Simulation summary

niningerite (magnesium monosulfide)
functional: GW (G0W0 from PBE)
calculated band gap: 4.23 eV

germanium(II) sulfide (GeS), nanosheet, on the lattice of GeSe
functional: DFT-r2SCAN
calculated band gap: 2.00 eV

KGaSiO4 (P63)
functional: HSE06@PBE
calculated band gap: 5.80 eV

ordered In0.25Ga0.75Se (P3m1), -2.4% uniaxial strain along [11-20]
functional: optB86b-vdW
calculated band gap: 0.67 eV

Gd2NClI2 (P-4m2)
functional: DFT-HSE06
calculated band gap: 1.02 eV

Ga5AlN6 (P31m), +4.5% biaxial strain in the (0001) plane, other dimensions held
functional: HSE06@PBE
calculated band gap: 2.79 eV

CoPd (R-3m), -1.5% biaxial strain in the (10-10) plane
functional: DFT-PBEsol
calculated band gap: 0.00 eV
measured: unstrained Pd0.5Co0.5 (alloy): band gap = 0 eV (metallic, no gap)

PtRu5 (P-3m1)
functional: DFT-PBEsol
calculated band gap: 0.00 eV

HgZnPI (Pmm2)
functional: HSE06@PBE
calculated band gap: 2.09 eV

tetragonal tungstia (P4/nmm)
functional: DFT-HSE06
calculated band gap: 1.68 eV
measured: WO3 (P21/c): band gap = 2.6 eV (bulk)

TlIn2P3 (P3m1)
functional: DFT-PBEsol
calculated band gap: 0.00 eV

t-elemental selenium, -4.5% uniaxial strain along [1-100]
functional: DFT-r2SCAN
calculated band gap: 0.53 eV
measured: unstrained Se (hexagonal selenium, P3121): band gap = 1.8 eV (quoted experimental value)

ordered In0.5Ga0.5AlO3 (P-3m1)
functional: GW (G0W0 from PBE)
calculated band gap: 4.57 eV

ZnCd3Te4 (P-43m)
functional: PBE0@PBE
calculated band gap: 2.34 eV

BaLaGaO4 (I4mm), +3% uniaxial strain along [001], other dimensions held
functional: HSE06@PBE
calculated band gap: 4.24 eV

TiGe (F-43m)
functional: DFT-PBEsol
calculated band gap: 0.15 eV

ordered W0.5Mo0.5Se0.5TeS0.5 (P3m1), +1.5% biaxial strain in the (0001) plane
functional: DFT (LDA)
calculated band gap: 0.30 eV

RuCoPtSi6 (Imm2), -1% biaxial strain in the (100) plane
functional: WC
calculated band gap: 0.00 eV

CdBiSbTe4, nanosheet
functional: DFT (LDA)
calculated band gap: 0.56 eV

TaNb2Mo3Co7 (R3m)
functional: DFT-PBE
calculated band gap: 0.00 eV

CsCl-type rhodium aluminide
functional: MS2
calculated band gap: 0.00 eV

Li2NbBiO6 (R3), +2% biaxial strain in the (0001) plane
functional: DFT-HSE06
calculated band gap: 0.32 eV

Fe2Se3O9 (P63/m)
functional: HSEsol
remark: not the ground state
calculated band gap: 2.87 eV

common salt (NaCl)
functional: GW (G0W0 from PBE)
calculated band gap: 8.04 eV
measured: band gap = 8.77 eV (direct)